At the r²SCAN+U level, As2O5 (C2/c) shows a density of 4.79 g/cm³. In the lab, As2O5 (phase not stated) shows a density of 4.32 g/cm³ (amorphous powder).
According to r²SCAN+U, hexagonal Cu5FeGa2O13Sc4 (P-6m2, no. 187) has a formation energy of -2.3 eV per atom.
According to r2SCAN, orthorhombic Fe3IrPd2 (Cmmm, no. 65) has a volume of 14 Å³ per atom.
According to r2SCAN, EuNb2V2 (I4/mmm) has a formation energy of 0.3 eV per atom.
According to r2SCAN, Ca4SnO5 (P21/c) has a volume of 16 Å³ per atom.
At the r2SCAN level, cubic O24SiTc7 (Pm-3m, no. 221) shows a formation energy of -1.5 eV per atom.
At the r2SCAN level, monoclinic Cu2O4Ti (P2/m, no. 10) shows a magnetic moment of 0.0 μB per atom.
According to r2SCAN, orthorhombic MnNi2Si5Y2 (Ibam, no. 72) has a bulk modulus of 122 GPa.
According to r²SCAN+rVV10, monoclinic GeSe5V2 (C2/m, no. 12) has a formation energy of -0.7 eV per atom.
According to r²SCAN+U, MnSn2O6 (P42/mnm) has a volume of 11 Å³ per atom.
According to HSE06, monoclinic BFMgO2 (P2_1/c, no. 14) has a theoretical least direct gap of 9.08 eV.
According to r2SCAN, a (11-20) slab of hexagonal Fe4GeO8 (P6_3mc, no. 186) has a surface energy of 1.1 J/m².
At the HSE06 level, orthorhombic chromium antimony triselenide (Pnma, no. 62) shows a theoretical least direct gap of 1.52 eV.
At the r²SCAN+rVV10 level, Sn3Sb4 (P-43m) shows a volume of 34 Å³ per atom.
According to r²SCAN+rVV10, triclinic S2SeTi2 (P-1, no. 2) has a density of 4.38 g/cm³, an energy above competing phases of -5 meV/atom, a cohesive energy of 5.32 eV/atom and a states at Fermi level of 0.49 per eV per atom.
According to r²SCAN+rVV10, CuAu2TiSe4 (P-42m) has a volume of 25 Å³ per atom.
According to r2SCAN, monoclinic Ba6Si (P2_1/m, no. 11) (remark: the magnetic order is undecided) has a largest atomic moment of 0.16 μB, a magnetisation of 0.01 T and a size of the spin polarisation at Fermi level of 7 %.
At the r2SCAN level, FeO (P21/c) shows a spin polarisation of a current along its best direction of 0.00 %, a largest altermagnetic splitting of 0.00 eV, a mean altermagnetic splitting of 0.000 eV and a lead of the best altermagnetic order over the best other of -20.6 meV per magnetic atom.
According to r2SCAN, orthorhombic O5RuSr2 (P2_12_12_1, no. 19) has a magnetic moment of 0.0 μB per atom.
According to r²SCAN+rVV10, rhombohedral Mo2O11Ta2 (R-3m, no. 166) has a formation energy of -2.6 eV per atom.
According to r²SCAN+rVV10, Au4S (P-43m) (no spin) has a formation energy of 0.0 eV per atom.
At the r2SCAN level, monoclinic cobalt monosilicide (P2_1/c, no. 14) shows a formation energy of -0.5 eV per atom. In the lab, CoSi (FeSi type, P213) shows a formation enthalpy of -24 kcal/mol.
According to r2SCAN, orthorhombic Fe2Si3Tb3 (Cmcm, no. 63) has a shear modulus of 60 GPa and a Young's modulus of 148 GPa.
At the r²SCAN+U level, orthorhombic bismuth chromite (Ima2, no. 46) shows a largest atomic moment of 2.40 μB, a magnetisation of 0.00 T and a lead of parallel spins over the best other order of -27 meV per magnetic atom. In the lab, BiCrO3 (C2/c) shows a saturation moment per atom of 0.01 μB (in a saturating field, approximate weak net moment of antiferromagnet, below 120 K). In the lab, BiCrO3 (C2/c) shows an ordered moment of 2.55 μB (for Cr, by neutron diffraction).